CdCl6Ge in #148
functional: optB88-vdW
c13: 25.66 GPa
c33: 66.83 GPa
c44: 17.08 GPa
ν (Hill average): 0.307
aggregate compressional wave velocity VP: 4.061 km/s
transverse acoustic velocity vT in polycrystalline form: 2.144 km/s

LiCd2GaSe4 in I-4
functional: DFT (LDA)
c13: 41.92 GPa
c33: 62.37 GPa
c44: 21.24 GPa
ν (Hill average): 0.350
aggregate compressional wave velocity VP: 3.732 km/s
transverse acoustic velocity vT in polycrystalline form: 1.795 km/s

zinc telluride in #166
functional: r2SCAN+D3(BJ)
c13: 8.12 GPa
c33: 27.05 GPa
c44: 8.03 GPa
ν (Hill average): 0.247
observed: ZnTe (F-43m): Poisson's ratio = 0.3 (isotropic average of measured elastic constants)

Ru3Ta in #139
functional: DFT-r2SCAN
c13: 223.9 GPa
c33: 437.1 GPa
c44: 179.5 GPa
ν (Hill average): 0.298
aggregate compressional wave velocity VP: 5.915 km/s
transverse acoustic velocity vT in polycrystalline form: 3.171 km/s

Fe8Ge4Li3Zn in #139
functional: DFT-r2SCAN
remark: doubtful: it relaxed to a cell whose proportions differ from the given one's by over 8%
c13: 36.39 GPa
c33: 94.98 GPa
c44: 49.85 GPa
maximum local spin moment: 2.823 μ_B
ν (Hill average): 0.323

HoFe3Zn2 in P6/mmm
functional: DFT-r2SCAN
c13: 53.69 GPa
c33: 207.1 GPa
c44: 51.09 GPa
maximum local spin moment: 3.697 μ_B
ν (Hill average): 0.289
aggregate compressional wave velocity VP: 4.547 km/s

Au2Fe3 in #123
functional: DFT-PBEsol
c13: 161.9 GPa
c33: 207.5 GPa
c44: 91.23 GPa
maximum local spin moment: 2.891 μ_B
ν (Hill average): 0.363
aggregate compressional wave velocity VP: 4.275 km/s

PdSe in R-3m, on the lattice of PtSe
functional: rVV10
c13: 38.46 GPa
c33: 60.38 GPa
c44: 13.19 GPa
ν (Hill average): 0.374